Computed values

crystal  space group  case  method  remark  result  lab value
In2PAs  R3m  neutral As vacancy, under +3% of biaxial strain in the (0001) plane ({111} on the underlying cubic axes), 28-atom cell  DFT (LDA)  -  calculated widest band gap in the vicinity of the Fermi level 0.298 eV; calculated E_LUMO − E_HOMO 0.000 eV  -
hexagonal W₂SSe₃  P-6m2, hexagonal  neutral Se on the S site, 36-atom cell  HSE06@PBE  -  calculated widest band gap in the vicinity of the Fermi level 1.069 eV; calculated E_LUMO − E_HOMO 1.069 eV  -
cubic K₂TaBiO₆  Fm-3m, cubic  -  DFT-PBE  doubtful  calculated widest band gap in the vicinity of the Fermi level 1.518 eV  -
orthorhombic BaTiO₃  Pmm2, orthorhombic  under -1% of biaxial strain in the (100) plane  DFT (r2SCAN)  -  calculated widest band gap in the vicinity of the Fermi level 2.245 eV; calculated E_LUMO − E_HOMO 2.245 eV  unstrained BaTiO3 (P4mm): band gap 3.3 eV
YSc3InN5  Cm  neutral Sc vacancy (site 3 of 3), 30-atom cell  DFT-PBEsol  -  calculated widest band gap in the vicinity of the Fermi level 1.054 eV; calculated E_LUMO − E_HOMO 0.000 eV  -
rhombohedral Rb₃AuO₂  R-3c, rhombohedral  substitutional Cd on the Au site, 1 in 4  PBE+D3(BJ)  doubtful: the moment doesn't fit the electron count, so bands are partly filled on this k-mesh  calculated widest band gap in the vicinity of the Fermi level 1.075 eV; calculated E_LUMO − E_HOMO 0.000 eV  -
rhombohedral CdZn₂S₃  R3, rhombohedral  substitutional Cl on the S site (site 4 of 4), 1 in 12  DFT-PBEsol  -  calculated widest band gap in the vicinity of the Fermi level 1.241 eV; calculated E_LUMO − E_HOMO 0.000 eV  -
Ba2TiSnO6  Fm-3m  neutral Ba vacancy, 30-atom cell  r2SCAN+D3(BJ)  -  calculated widest band gap in the vicinity of the Fermi level 3.196 eV; calculated E_LUMO − E_HOMO 0.000 eV  -
trigonal MgZnO₂  P3m1, trigonal  -  HSE06@PBE  -  calculated widest band gap in the vicinity of the Fermi level 3.494 eV; calculated E_LUMO − E_HOMO 3.494 eV  MgZnO2 (alloy, P63mc): band gap 4.5 eV (film)
rhombohedral BePdF₆  R-3, rhombohedral  -  PBE0  -  calculated widest band gap in the vicinity of the Fermi level 4.293 eV; calculated E_LUMO − E_HOMO 4.293 eV  -
anatase HfO₂  -  -  HSE06@PBE  -  calculated widest band gap in the vicinity of the Fermi level 6.245 eV; calculated E_LUMO − E_HOMO 6.245 eV  HfO2 (phase not stated): band gap 6.0 eV
corundum-type In₂O₃  -  substitutional Zr on the In site, 1 in 12  DFT-PBE  -  calculated widest band gap in the vicinity of the Fermi level 1.225 eV; calculated E_LUMO − E_HOMO 0.000 eV  undoped In2O3 (corundum (α), R-3c): optical gap 3.7 eV